DFT results

HSE06 run on Al2InGa2As5 in Cm, monoclinic finished: calculated smallest direct gap = 1.530 eV
GW (G0W0@r2SCAN) run on Al3PAsSb in C222, orthorhombic, under uniaxial strain of -2% in the [010] direction finished: calculated smallest direct gap = 1.857 eV
HSE06 run on NaLiCuPS4 in I-4, tetragonal, +1.6% isotropic strain within the (001) plane finished: calculated smallest direct gap = 3.176 eV
DD-r2SCANH run on H5NBr2 in Imm2, orthorhombic, at a pressure of 6 GPa finished: calculated smallest direct gap = 7.689 eV
PBEsol run on Al3BP4 in R3m, rhombohedral, at the lattice parameters of Al3BAs4 finished: calculated smallest direct gap = 0.821 eV
r2SCAN+D3(BJ) run on GeInF5 in C2/c, monoclinic, at the lattice parameters of GeBiF5 finished: calculated smallest direct gap = 3.736 eV
GW (G0W0@r2SCAN) run on β-BeO, -1% isotropic strain within the (110) plane finished: calculated smallest direct gap = 10.50 eV [experiment: unstrained BeO (wurtzite, P63mc): band gap = 10.6 eV]
LDA run on Al3BP2As2 in Pmm2, orthorhombic finished: calculated smallest direct gap = 0.518 eV
DD-r2SCANH run on CsPbGaCl6 in P312 finished: calculated smallest direct gap = 6.646 eV
LDA run on HfZrSnS6 in R3, rhombohedral, at a pressure of 2 GPa finished: calculated smallest direct gap = 0.852 eV
TASK run on AlGaSnI6 in R3, rhombohedral finished: calculated smallest direct gap = 3.322 eV
DD-PBE0+SOC run on HfTiO4 in I41md, +2.4% uniaxial strain along [001] finished: calculated smallest direct gap = 4.181 eV
HISS run on Ag2PbGeCl6 in R3, rhombohedral finished: calculated smallest direct gap = 4.861 eV, directionally averaged hole effective mass (harmonic mean) = 1.505 m₀, GH = 3.85 GPa, VRH-averaged elastic modulus E = 10.50 GPa, elastic stiffness c11 = 22.07 GPa, elastic stiffness c12 = 15.08 GPa
PBEsol run on Al7AsSb6 in R3m, rhombohedral finished: calculated smallest direct gap = 0.428 eV
mBEEF run on BaCdO2 in P3121, trigonal finished: calculated smallest direct gap = 2.254 eV
r2SCAN run on Ag3AsS2Te2 in C2, monoclinic finished: calculated smallest direct gap = 0.560 eV
B3LYP run on SnHgS2 in P3m1, trigonal, under uniaxial strain of +0.5% in the [11-20] direction finished: calculated smallest direct gap = 1.889 eV
HSE06 run on Cd2SSe in Pmn21, orthorhombic finished: calculated smallest direct gap = 1.725 eV
HSE06 run on SrSiF6 in R-3 finished: calculated smallest direct gap = 9.324 eV
GW (G0W0@PBEsol) run on stishovite (SiO2) in P42/mnm, tetragonal finished: calculated smallest direct gap = 8.231 eV [experiment: optical gap = 8.75 eV (single crystal, 290 K, optical absorption threshold)]
HSE06 run on MgHgZn3S5 in R3m, rhombohedral finished: calculated smallest direct gap = 2.013 eV
GW (G0W0@r2SCAN) run on Cu2GaScTe4 in I-4, tetragonal finished: calculated smallest direct gap = 1.614 eV
HSE06+D3(BJ) run on P2SSe2 in C2/m finished: calculated smallest direct gap = 0.848 eV, directionally averaged hole effective mass (harmonic mean) = 0.257 m₀
sX-LDA run on MgCu2SiS4 in Pmn21, orthorhombic, -2.4% isotropic strain within the (010) plane finished: calculated smallest direct gap = 3.148 eV [experiment: unstrained MgCu2SiS4 (Pmn21): band gap = 3.2 eV (powder, UV/Vis/NIR diffuse reflectance)]
M06-SX run on NaS in Immm finished: calculated smallest direct gap = 2.969 eV
HSE06+D3 run on orthorhombic HgO, [100], [001] shear strain component = +1.12% (remark: doubtful: two programs disagree under rVV10) finished: calculated smallest direct gap = 3.030 eV
BLYP run on scheelite-type HfSiO4 in I41/a finished: calculated smallest direct gap = 4.807 eV
PBE0-1/3 run on HfZr4Se10 in P-3m1, trigonal, +3% strain along the [11-20] axis, no transverse cell relaxation finished: calculated smallest direct gap = 2.761 eV
evGW0@r2SCAN run on Rb5LiSOTe in P4mm finished: calculated smallest direct gap = 2.982 eV
LMBJ run on GaAl3PAs3 in Cm, -1.5% biaxial strain in the (010) plane, other dimensions held finished: calculated smallest direct gap = 2.386 eV
PBEsol run on InAl3As4 in I-42m, tetragonal, at the lattice parameters of InAl3P4 finished: calculated smallest direct gap = 1.325 eV
optB88-vdW run on delafossite YCuO2 in R-3m, rhombohedral, +2% strain along the [11-20] axis, no transverse cell relaxation finished: calculated smallest direct gap = 2.828 eV